monoclinic platinum iridium silicide (Pt3IrSi4) (Cm) / DFT-r2SCAN / V/N 15 Å³ per atom
cubic potassium sodium vanadium fluoride (KNaVF6) (F-43m) / MACE-MPA-0 (machine-learned potential) (remark: without LO-TO splitting) / highest Γ-point phonon frequency 603 cm^-1
tetragonal silicon disulfide, +0.8% biaxial strain in the (001) plane / DFT-PBE / a-axis lattice constant 5.685 Å / unit-cell edge length c 8.650 Å / crystal density 2.191 g/cc / mean nearest-neighbour distance 2.153 Å / min. S–1NN distance 2.153 Å / maximum first-shell bond length around sulfur 2.153 Å [experiment: unstrained SiS2 (I-42d): a = 5.42, c = 8.718 Å (diffraction); unstrained SiS2 (Ibam): density = 2020 kg/m³ (298 K)]
TaNb3N4 (C2) / DFT-PBEsol / min. Ta–1NN distance 2.200 Å / maximum first-shell bond length around tantalum 2.234 Å